{"compound": "LiBiO3", "space_group": "R-3c, no. 167", "system": "(0001) in-plane biaxial strain of +2%", "method": "BLYP", "calculated band gap [eV]": 0.5, "lab value": "unstrained LiBiO3 (Pccn): band gap = 1.63 eV"}
{"compound": "Hf6BSn2", "space_group": "P-62m, no. 189", "method": "WC", "density of states within about 0.2 eV of the Fermi level [states/eV per atom]": 0.477}
{"compound": "wurtzite CuCl", "system": "-2% uniaxial deformation along [11-20]", "method": "SevenNet-l3i5+D3(BJ) (machine-learned potential)", "volume [Å³/atom]": 19, "lab value": "unstrained CuCl (P63mc): volume = 21.25 Å³/atom (diffraction)"}
{"compound": "ordered Sn0.25Si0.25Ge0.5", "space_group": "I-42d, no. 122", "system": "(001) in-plane biaxial strain of -1%", "method": "DFT-PBEsol", "volume [Å³/atom]": 24}
{"compound": "cubic SrSnO3", "space_group": "Pm-3m", "system": "at 12 GPa", "method": "DFT-PBE", "volume [Å³/atom]": 13, "lab value": "SrSnO3 (Pnma) at ambient pressure: volume = 13.13 Å³/atom (diffraction)"}
{"compound": "phenacite-type Ge3N4", "system": "(0001) in-plane biaxial strain of -1%", "method": "DFT-PBE", "calculated smallest direct gap [eV]": 1.946}
{"compound": "Cr4ZnSiC2", "space_group": "P-6m2", "system": "-1.6% biaxial strain in the (0001) plane", "method": "DFT-PBEsol", "lattice constant a [Å]": 2.777, "lattice constant c [Å]": 12.34, "density [g/cm³]": 6.554, "mean distance to the nearest neighbour [Å]": 2.088, "shortest distance from C to its first shell of neighbours [Å]": 1.913, "longest distance from C to its first shell of neighbours [Å]": 1.960}
{"compound": "trigonal Te", "space_group": "P3_121, no. 152", "system": "(11-20) in-plane biaxial strain of +0.75%", "method": "PBE+D3(BJ)", "strain normal to the (11-20) plane [%]": -0.598}
{"compound": "RuPdTiSi6", "space_group": "P3m1", "method": "MACE-MPA-0 (machine-learned potential)", "elastic constant C44 [GPa]": 48.56}
{"compound": "Cu2Cd", "space_group": "P6_3/mmc, no. 194", "system": "+1% uniaxial deformation along [11-20]", "method": "DFT-PBEsol", "calculated band gap [eV]": 0.0}
{"compound": "La2YAl3O9", "space_group": "P4/mmm, no. 123", "system": "(001) in-plane biaxial strain of +0.75%", "method": "DFT-PBE", "energy relative to the unstrained cell [meV/atom]": 1.362, "mean in-plane stress, positive in tension [GPa]": 2.701}
{"compound": "T2-Ta5B2Si", "method": "DFT (LDA)", "density of states within about 0.4 eV of the Fermi level [states/eV per atom]": 0.362}
{"compound": "tetragonal WSi2", "space_group": "I4/mmm", "system": "-3.6% biaxial strain in the (001) plane, other dimensions held", "method": "DFT-PBEsol", "mean distance to the nearest neighbour [Å]": 2.543, "shortest distance from W to its first shell of neighbours [Å]": 2.544, "longest distance from W to its first shell of neighbours [Å]": 2.606}
{"compound": "In2GeSiO7", "space_group": "Cm, no. 8", "method": "optB88-vdW", "mean electron effective mass [m_e]": 0.31}
{"compound": "SiWN2", "space_group": "P3m1", "method": "PET-OMat-S (machine-learned potential)", "remark": "without LO-TO splitting", "highest zone-center phonon frequency [cm-1]": 1053}
{"compound": "ordered InP0.5Sb0.5", "space_group": "P3m1, no. 156", "method": "DFT-PBEsol", "remark": "doubtful", "density of states within about 0.2 eV of the Fermi level [states/eV per atom]": 0.052}
{"compound": "pyrargyrite Ag3SbS3", "system": "at 2 GPa", "method": "DFT-r2SCAN", "lowest optical phonon at the zone centre (negative if imaginary) [cm⁻¹]": 15.97, "mean electronic relative permittivity": 8.773, "long-wavelength refractive index (mean over directions)": 2.962, "lab value": "Ag3SbS3 (pyrargyrite, R3c) at ambient pressure: refractive index = 3.1 (at 589 nm)"}
{"compound": "TaV2MoSe6", "space_group": "R3", "system": "+0.75% biaxial strain in the (0001) plane", "method": "SevenNet-0 (machine-learned potential)", "energy relative to the unstrained cell [meV/atom]": 0.464, "mean in-plane stress, positive in tension [GPa]": 0.487}
{"compound": "AgCrHfS4", "space_group": "P2/m, no. 10", "system": "-0.8% uniaxial deformation along [100]", "method": "DFT-PBE", "largest spin moment on one atom [μB]": 3.157}
{"compound": "tetragonal AgI", "space_group": "P4/nmm, no. 129", "system": "(001) in-plane biaxial strain of +3%", "method": "optB88-vdW", "volume [Å³/atom]": 32, "lab value": "unstrained AgI (P6mm): volume = 34.45 Å³/atom (diffraction)"}
{"compound": "Sc2Ge2Te5", "space_group": "P-3m1, no. 164", "method": "WC", "calculated smallest direct gap [eV]": 0.809}
{"compound": "Pd", "space_group": "Fm-3m, no. 225", "method": "DFT-PBE", "density of states within about 0.2 eV of the Fermi level [states/eV per atom]": 2.249, "mean Fermi velocity [10⁵ m/s]": 2.745, "shear modulus (Hill average) [GPa]": 43.39, "Young's modulus (Hill average) [GPa]": 119.9, "elastic constant C11 [GPa]": 200.9, "elastic constant C12 [GPa]": 152.1, "lab value": "shear modulus = 48 GPa (polycrystal, 298 K), Young's modulus = 112 GPa (fcc, 298 K), C11 = 222.13 GPa (single crystal, 293 K, ultrasonic), C12 = 176.1 GPa (0 K, low-temperature limit)"}
{"compound": "ordered AlAs0.875Sb0.125", "space_group": "Pm, no. 6", "system": "+1.2% uniaxial deformation along [010]", "method": "HSEsol", "calculated smallest direct gap [eV]": 1.886}
{"compound": "ordered W0.5Mo0.5SSe", "space_group": "P-6m2, no. 187", "system": "-1% uniaxial deformation along [1-100]", "method": "DFT (LDA)", "energy relative to the unstrained cell [meV/atom]": 1.217, "uniaxial stress, positive in tension [GPa]": -2.172}